We ran PBEsol on Ti2W3Ni (space group C2) (at 8 GPa) and found that its volume is 14.6 Å³ per atom.

When Ca6Tl2O (space group Fm-3m) is calculated with vdW-DF3-opt1, the volume is 26.2 Å³ per atom.

We ran PBEsol on La₂Pd₂Tl (space group P4/mbm) (under 4.5 GPa pressure) and found that its volume is 22.9 Å³ per atom.

When Co₃Pt₄Cu₅ (space group P3m1) is calculated with r2SCAN, the volume is 12.9 Å³ per atom.

When SnSeO (space group P3₁) ((0001) in-plane biaxial strain of -1%) is calculated with PBEsol, the volume is 24.1 Å³ per atom.

We ran PBEsol on HfFeRhIn (space group F4̄3m) and found that its volume is 15.4 Å³ per atom.

We ran EAM (force field) on Pd2PtNi9 (space group P4/mmm) and found that its volume is 11.8 Å³ per atom.

When C₃H₅N₃O₈ (space group Cmc2₁) is calculated with MACE-MPA-0+D3(BJ) (machine-learned potential), the volume is 10.9 Å³ per atom. In the lab, C3H5N3O8 (Cmc21) shows a volume of 10.48 Å³/atom (293 K, diffraction).